First-principles data

Task: estimate the PET-OMat-S (machine-learned potential) result for Co3Ag (space group P-6m2).
Answer: volume 13 Å³ per atom

Task: estimate the DFT (PBE) result for B5P4Sb (space group Imm2).
Answer: volume 13 Å³ per atom

Task: estimate the PET-OMAD-S+D3(BJ) (machine-learned potential) result for Al2 Ga1 In1 N4 (space group Pm, #6) ([100] axis strained uniaxially by +1.5%).
Answer: volume 12 Å³ per atom

Q: What does DFT (PBE) give for ordered Ta0.5Nb0.5W (space group P2/m, #10)?
A: The volume is 17 Å³ per atom.

Task: estimate the Stillinger-Weber (force field) result for Hg1 Se2 Te2 Zn3 (space group P3m1, #156).
Answer: volume 27 Å³ per atom

Task: estimate the DFT (PBEsol) result for Cd2 Mg1 S4 Zn1 (space group P3m1, #156) ([1-100] axis strained uniaxially by -1%).
Answer: volume 23 Å³ per atom

Task: estimate the MACE-MPA-0 (machine-learned potential) result for SnGeS4 (space group Cmmm).
Answer: volume 22 Å³ per atom

Q: What does SevenNet-0 (machine-learned potential) give for Nb1 O6 Sr2 Ti1 (space group P4/mmm, #123)?
A: The volume is 13 Å³ per atom.

Q: What does DFT-LDA give for ordered Ge0.2Si0.8C (space group I-4m2, #119) ([110] axis strained uniaxially by -1.2%)?
A: The volume is 10 Å³ per atom.

Task: estimate the PBE+U result for Ni1 O1 (space group R-3m, #166).
Answer: volume 10 Å³ per atom
Experimentally, Ni1 O1 (Fm-3m) has a volume of 9.11 Å³/atom (diffraction).

Task: estimate the DFT (PBEsol) result for Al1 Mo4 Se8 (space group F-43m, #216).
Answer: volume 20 Å³ per atom

Task: estimate the DFT (PBEsol) result for Cr1 Mo1 O6 (space group P4212, #90) (remark: doubtful: it relaxed to a cell whose proportions differ from the given one's by over 8%).
Answer: volume 14 Å³ per atom

Q: What does r2SCAN meta-GGA give for As2 Pd2 Sr1 (space group I4/mmm, #139) (P = 4 GPa)?
A: The volume is 19 Å³ per atom.

Task: estimate the PBE+D3(BJ) result for Mo2 O11 Ta2 (space group R-3m, #166) (P = 4 GPa).
Answer: volume 14 Å³ per atom

Q: What does DFT (PBEsol) give for Fe8 Ni3 Pt1 (space group P-3m1, #164) ([0001] axis strained uniaxially by -0.75%)?
A: The volume is 12 Å³ per atom.

Task: estimate the DFT-LDA result for ordered Sn0.5Ge0.5O2 (space group Cmmm, #65) (under biaxial strain of -1% in the (001) plane).
Answer: volume 10 Å³ per atom